Q: What does DFT-LDA give for Ga2Se3 (gallium selenide) (C2/m)?
A: The mean atomic volume is 24 Å^3/atom.
In the lab, Ga2Se3 (Cc) shows a volume of 24.56 Å³/atom (diffraction).

Q: What does HSE06 hybrid DFT give for ZnHgS2 (zinc mercury sulfide) (Pmn21) ((001) biaxial strain, ε = -1.5%)?
A: The longest Zn–neighbour distance in the first coordination sphere is 2.470 angstrom.

Task: estimate the DFT (PBEsol) result for LaBS3 (C2/m).
Answer: orientationally averaged effective hole mass (harmonic average) 0.639 mₑ

Task: estimate the SevenNet-l3i5 (machine-learned potential) result for CrMo2Pd6Zn3 (Cmmm) (remark: not the ground state; doubtful: it relaxed to a cell whose proportions differ from the given one's by over 8%).
Answer: formation energy per atom -0.2 eV per atom

Task: estimate the r2SCAN meta-GGA result for MgCdZnSe2S (C2).
Answer: orientationally averaged effective hole mass (harmonic average) 0.426 mₑ, highest Gamma-point phonon wavenumber of the calculated cell 341.8 cm-1 and ΔH_mix relative to MgCdZnS3 (Imm2) and MgCdZnSe3 (Imm2) 7.167 meV/atom

Q: What does DFT (PBEsol) give for Nb2MoSi6 (niobium molybdenum silicide) (C222)?
A: The Debye temperature (elastic) is 691.7 K.

Task: estimate the rVV10 result for Y2ScInN4 (yttrium scandium indium nitride) (Cmmm) (-1% uniaxial strain parallel to [010]).
Answer: mean atomic volume 14 Å^3/atom

Q: What does MACE-MPA-0 (machine-learned potential) give for HfZrCo2Zn intermetallic (Imm2) (+0.75% uniaxial strain parallel to [010])?
A: The mean atomic volume is 16 Å^3/atom.